Calculated properties

At the LDA level, niobium nitride (space group No. 109) shows a crystal density of 8.462 g/cm³, an average nearest-neighbour interatomic distance of 2.194 angstrom, a lattice parameter along the a axis of 2.870 angstrom, a length of lattice vector c of 10.19 angstrom and a mean bond length between the N site and its 6 nearest neighbours of 2.208 angstrom. In experiments on NbN (B1 (NaCl), Fm-3m), the density is 8.43 g/cm³.
At the PBEsol level, V3Ta3C4 (space group No. 164) (5 GPa) shows an average volume per atom of 11.5 Å³/atom.
At the PBEsol level, GeSc2Te4 (space group I-4m2) shows an average volume per atom of 28.0 Å³/atom.
At the CHGNet 0.3.0 (machine-learned potential) level, CoNi2Sn6 (space group No. 139) (-2.4% biaxial strain in (001), no Poisson relaxation) shows an E_strained − E_unstrained of 15.38 meV atom⁻¹ and an average in-plane stress (tensile positive) of -4.958 GPa.
According to PBEsol, cubic Laves phase ThRu2 ((001) biaxial strain, ε = +2%) (remark: without LO-TO splitting) has a highest optical phonon frequency at Γ of 249 cm^-1.
According to PET-MAD-S 1.6 (machine-learned potential), silver sulfide bromide (space group No. 146) has an average volume per atom of 22.8 Å³/atom.
According to MACE-MPA-0 (machine-learned potential), V6FeAu (space group No. 200) (+3.6% [110]/[001] shear strain) has an E_strained − E_unstrained of 3.102 meV atom⁻¹ and a shearing stress (τ) of 2.073 GPa.
At the PBE+U level, Gd3Ag2As3 (space group No. 194) shows a largest single-site spin moment (m_max) of 6.920 μB.
According to SCAN, hafnium nitride (space group No. 225) (with the lattice vectors of NbN) has a N(E) within ~0.2 eV of EF of 0.271 states/eV per atom and a Fermi-surface average of vF of 11.99 10⁵ m/s.
At the PBE level, NaTi2O3 (space group P-3m1) (-2.4% uniaxial strain along [11-20]) shows a lattice parameter along the a axis of 3.060 angstrom, a length of lattice vector c of 7.845 angstrom, a crystal density of 4.427 g/cm³, an average nearest-neighbour interatomic distance of 2.135 angstrom, a shortest bond length from Ti to its first coordination sphere of 2.085 angstrom and a distance from Ti to its farthest first-shell neighbor of 2.112 angstrom.
According to AM05, In3Al2As5 (space group No. 119) has an electron effective mass m* of 0.03 mₑ.
At the MACE-MPA-0 (machine-learned potential) level, Sn3SiO8 (space group No. 65) ((100) biaxial strain, ε = +1%) shows an E_strained − E_unstrained of 3.111 meV atom⁻¹ and an average in-plane stress (tensile positive) of 4.337 GPa.
At the GW (G₀W₀@PBE) level, ferroelectric sodium nitrite (under uniaxial strain of +0.8% in the [010] direction) shows a calculated bandgap energy of 6.61 eV. Measurements on unstrained NaNO2 (Imm2) find an optical gap of 3.14 eV (293.15 K, optical absorption edge).
At the PBE level, CdCu3SnSiO8 (space group No. 160) shows a calculated bandgap energy of 0.29 eV.
At the WC level, Cs2PbSe3 (space group No. 12) (remark: doubtful) shows a harmonic average of the effective mass of holes over crystal directions of 0.337 mₑ.
According to PBE, PtNi3GeSi3 (space group No. 6) ((010) biaxial strain, ε = +1%) has an average volume per atom of 13.5 Å³/atom.
According to PET-OMAD-S (machine-learned potential), Li4NiPdAs4 (space group No. 12) ((001) biaxial strain, ε = +1%) has an average volume per atom of 17.4 Å³/atom.
According to PBE+U, scandium chromite (space group No. 161) (antiferromagnetic order between adjacent (0001) planes) (remark: doubtful: it includes the strain energy of another functional's geometry) has a ΔE vs. ferromagnetic start of 29.32 meV per Cr atom.
At the r²SCAN level, RbAu4Ga6 (space group No. 187) shows an average volume per atom of 19.5 Å³/atom.
At the LDA level, FeBiO3 (space group No. 221) shows a net magnetization of 0.60 μB/atom. In the lab, FeBiO3 (perovskite) shows a saturation moment per atom of 0.01 μB (in a saturating field, 5 K, weak ferromagnetism of canted antiferromagnet, epitaxial film, SQUID magnetometry).
According to LAK, strontium nitride chloride (space group No. 166) ((0001) biaxial strain, ε = -1.5%) has an average volume per atom of 23.0 Å³/atom. Experiment gives unstrained Sr2NCl (R-3m) a volume of 22.81 Å³/atom (diffraction).
At the PBEsol level, TaRuRhCo (space group No. 47) (under uniaxial strain of +3% in the [010] direction) shows a N(E) within ~0.2 eV of EF of 0.924 states/eV per atom, a Fermi-surface average of vF of 3.732 10⁵ m/s, an E_strained − E_unstrained of 9.334 meV atom⁻¹ and a stress along the uniaxial loading direction (positive for tension) of 7.479 GPa.
At the PBEsol level, a two-dimensional (2D) nanosheet of Mn2AsPTe6 shows a largest single-site spin moment (m_max) of 2.138 μB.
At the PBE level, TaNbCo4 (space group F-43m) (+2% uniaxial strain along [001]) shows a N(E) within ~0.2 eV of EF of 1.533 states/eV per atom, a spin polarization near the Fermi level of -12.65 %, a largest single-site spin moment (m_max) of 0.274 μB, an E_strained − E_unstrained of 3.867 meV atom⁻¹ and a stress along the uniaxial loading direction (positive for tension) of 4.931 GPa.